2H-WSe2 [P63/mmc], -2% biaxial strain in the (0001) plane by rev-vdW-DF2 (remark: without LO-TO splitting) => ω_max(Γ) 306 cm^-1 [expt.: unstrained WSe2 (P63/mmc): highest zone-centre phonon 310 cm⁻¹ (resonant Raman scattering)]
Zn3P2 [Pn-3m] by DFT-r2SCAN => cell volume per atom 18.0 Å3/atom [expt.: Zn3P2 (P42/nmc): volume 18.59 Å³/atom (diffraction)]
CdZnSeTe [Pm] by PBEsol+D3 => theoretical lowest direct bandgap 0.602 eV
Fe5Pt3Ni2 [P4/mmm], -4.5% biaxial strain in the (100) plane by DFT-PBEsol => average DOS within approximately ±0.2 eV of the Fermi level 0.872 states/eV per atom, spin polarization near the Fermi level -49.45 %, maximum site-projected spin moment 2.702 μ_B, direction-averaged in-plane stress σip (positive for tension) -21.20 GPa
NiCu5 [C2/m], -1% biaxial strain in the (001) plane by DFT-r2SCAN => average DOS within approximately ±0.2 eV of the Fermi level 0.391 states/eV per atom, E(ε) − E(0) 2.697 meV per atom, direction-averaged in-plane stress σip (positive for tension) -3.550 GPa
Hf3Si3N8 [P-6] by DFT-r2SCAN => bulk modulus 171 GPa
α-quartz SiO2 [P3_221] by rigid-ion Morse (force field) => cell volume per atom 12.7 Å3/atom [expt.: volume 12.62 Å³/atom (diffraction)]
HoFe2Sn2 [I4/mmm] by PET-OMat-S (machine-learned potential) (remark: without LO-TO splitting) => ω_max(Γ) 222 cm^-1
LaAlSi [I41md] by DFT-r2SCAN => crystal density 4.682 g/cm3, average nearest-neighbor distance 2.716 Å, lattice parameter a 4.334 Å, lattice parameter c 14.65 Å, mean bond length between the Si site and its 3 nearest neighbours 2.472 Å [expt.: a = 4.308, c = 14.662 Å (body-centered tetragonal, LaPtGe-type, powder x-ray diffraction)]
Ta3NbSe16I2 [F222] by DFT-PBE (remark: doubtful: it includes the strain energy of another functional's geometry) => E_f -0.52 eV/atom
fcc Ni by DFT-PBEsol => average DOS within approximately ±0.2 eV of the Fermi level 1.697 states/eV per atom, mean Fermi velocity ⟨vF⟩ 2.817 10⁵ m/s, spin polarization near the Fermi level -79.04 %, maximum site-projected spin moment 0.695 μ_B [expt.: ordered moment 0.6 μB (fcc, for Ni, 0 K, neutron diffraction)]
AlCo6InN2 [P4/mmm], on the lattice of ScCo6InN2 by DFT-PBEsol => magnetic moment per atom 0.47 μB per atom
Sc2InAl3N6 [Amm2], +2% biaxial strain in the (001) plane by DFT-PBE => strain component in the direction normal to (001) -1.594 %
MoReS3Te [P3m1] by SCAN => average DOS within approximately ±0.2 eV of the Fermi level 0.350 states/eV per atom, spin polarization near the Fermi level 38.23 %, maximum site-projected spin moment 0.510 μ_B
Li4Mg2SiSn [Cmm2], -1% uniaxial strain along [001] by DFT-PBEsol => lattice parameter a 9.219 Å, lattice parameter b 9.224 Å, lattice parameter c 6.490 Å, crystal density 2.686 g/cm3, average nearest-neighbor distance 2.708 Å, shortest Si–neighbor distance in the first coordination shell 2.756 Å
MgNiTe4 [P21/c] by SevenNet-0 (machine-learned potential) => cell volume per atom 25.4 Å3/atom
Cd2SeTe [P3m1], +3% biaxial strain in the (0001) plane by DFT-PBE (remark: without LO-TO splitting) => ω_max(Γ) 161 cm^-1
SrTiO3 [P4mm] by DFT-PBE (remark: doubtful) => hole eff. mass (directional harmonic avg.) 1.168 m_e
BaB6 [Pm-3m], -1.5% biaxial strain in the (111) plane by AM05 => E(ε) − E(0) 5.298 meV per atom, direction-averaged in-plane stress σip (positive for tension) -5.138 GPa
Zn3S2Se [P6_3mc] by WC => cell volume per atom 20.7 Å3/atom
cinnabar HgTe, +0.75% biaxial strain in the (0001) plane by DFT-PBEsol => E(ε) − E(0) 0.417 meV per atom, direction-averaged in-plane stress σip (positive for tension) 0.294 GPa
NiAu2AgSn4 [P2/m] by SevenNet-l3i5 (machine-learned potential) => modulus of rigidity (Hill average) 16.61 GPa, Hill-averaged Young's modulus 46.06 GPa, isotropic Poisson ratio (VRH) 0.387, longitudinal sound speed in the polycrystalline material 3.046 km/s, transverse acoustic velocity vT in polycrystalline form 1.309 km/s, θD from elastic constants 156.8 K
BiOI [Pnma] by PBEsol+D3 => cell volume per atom 24.4 Å3/atom [expt.: BiOI (P4/nmm): volume 24.34 Å³/atom (295 K, diffraction)]
CaZrPd2Pb [Cmmm], at 2 GPa by DFT-PBE (remark: doubtful: the k-mesh, or the interpolation on it, may be too coarse) => average DOS within approximately ±0.2 eV of the Fermi level 0.507 states/eV per atom
In3GaTe2S2 [P3m1], +1.5% biaxial strain in the (0001) plane by DFT-r2SCAN => hole eff. mass (directional harmonic avg.) 0.295 m_e
La2FeAlO6 [I4/m] by DFT-PBEsol (remark: doubtful) => magnetic moment per atom 0.10 μB per atom
AgScSb2O7 [I-4m2], at 2.5 GPa by r2SCAN0 => theoretical lowest direct bandgap 1.808 eV
PtRuNi2Si4 [Pm] by MACE-MPA-0 (machine-learned potential) => cell volume per atom 13.4 Å3/atom
Li2Ca2AsSb [P4mm] by DFT-PBE => cell volume per atom 30.4 Å3/atom
Hf2SSe3 [P1], on the lattice of Pt2SSe3 by DFT (LDA) => theoretical bandgap 0.00 eV [expt.: unstrained Hf2SSe3 (alloy, P-3m1): band gap 1.35 eV (300 K, optical absorption edge)]
Li6CSe [P-6m2] by DFT-PBEsol => crystal density 2.117 g/cm3
AgCu2Au [P3m1], +2.4% biaxial strain in the (10-10) plane by DFT-r2SCAN => theoretical bandgap 0.00 eV